{"formula": "chalcopyrite CuBS₂", "case": "+1% [110] uniaxial strain", "xc": "r²SCAN", "a [Å]": 5.013, "length of lattice vector c [Å]": 8.994, "crystallographic density Dx [g cm⁻³]": 4.069, "average nearest-neighbour interatomic distance [Å]": 2.027, "distance from sulfur to the closest atom in its first coordination shell [Å]": 1.948, "largest S–ligand distance in the first coordination shell [Å]": 1.954, "lab value": "unstrained CuBS2 (I-42d): a = 5.044, c = 8.947 Å (powder X-ray diffraction)"}
{"formula": "rhombohedral RbLi₂Sb", "sg": "#166", "xc": "HSE12", "remark": "without LO-TO splitting", "highest-frequency Γ mode without LO–TO splitting [1/cm]": 377}
{"formula": "CsCl-type iron monosilicide", "case": "under biaxial strain of +2% in the (111) plane", "xc": "PET-MAD-S 1.6 (machine-learned potential)", "atomic volume [Å^3/atom]": 10.4}
{"formula": "trigonal ZrSn₃S₇Se", "sg": "#156", "xc": "HSE06", "calculated lowest direct band-gap energy E_dir [eV]": 1.985}
{"formula": "tetragonal selenium(IV) oxide (SeO₂)", "sg": "#135", "case": "under biaxial strain of -2% in the (001) plane", "xc": "rVV10", "atomic volume [Å^3/atom]": 14.6, "lab value": "unstrained SeO2 (P42/mbc): volume = 14.75 Å³/atom (286 K, diffraction)"}
{"formula": "cubic KLi₂P", "sg": "#225", "xc": "optPBE-vdW", "formation energy per atom [eV per atom]": -0.47}
{"formula": "SrCaAl2Si2O8F2", "sg": "C2", "case": "-1.5% biaxial strain in the (010) plane", "xc": "r²SCAN", "remark": "without LO-TO splitting", "highest-frequency Γ mode without LO–TO splitting [1/cm]": 974}
{"formula": "tetragonal CaCu₂SiS₄", "sg": "#121", "xc": "r²SCAN", "atomic volume [Å^3/atom]": 19.6}
{"formula": "monoclinic Co₂NiAl₃", "sg": "#12", "xc": "LDA", "remark": "doubtful: it includes the strain energy of another functional's geometry", "formation energy per atom [eV per atom]": -0.45}
{"formula": "tetragonal Pt₄Zn₃Al", "sg": "#139", "xc": "r²SCAN", "a [Å]": 4.026, "length of lattice vector c [Å]": 13.99, "crystallographic density Dx [g cm⁻³]": 14.69, "average nearest-neighbour interatomic distance [Å]": 2.650}
{"formula": "orthorhombic Sr₂OIBr", "sg": "#46", "case": "under biaxial strain of +1.5% in the (100) plane", "xc": "HSE06", "calculated lowest direct band-gap energy E_dir [eV]": 4.604, "E_strained − E_unstrained [meV per atom]": 1.608, "avg. in-plane stress (+ = tension) [GPa]": 0.550}
{"formula": "hexagonal molybdenum dinitride (MoN₂)", "sg": "#194", "case": "+2.4% strain along [11̄00], no Poisson relaxation", "xc": "RS-DDH", "calculated energy gap [eV]": 1.31}
{"formula": "rhombohedral In₅As₄Sb", "sg": "#160", "case": "+0.75% [112̄0] uniaxial strain", "xc": "PBEsol", "lowest zone-centre optic mode frequency (negative when imaginary) [1/cm]": 26.71}
{"formula": "rhombohedral Pb₃GeO₆", "sg": "#148", "case": "constrained to the Pb₃SnO₆ lattice", "xc": "M11", "calculated lowest direct band-gap energy E_dir [eV]": 5.646}
{"formula": "tetragonal Mg₂RuPtCu₄", "sg": "#139", "xc": "WC", "net magnetic moment μ [Bohr magnetons per atom]": 0.00}
{"formula": "HgGa4P4Se", "sg": "R3m", "xc": "HSE06", "atomic volume [Å^3/atom]": 21.8}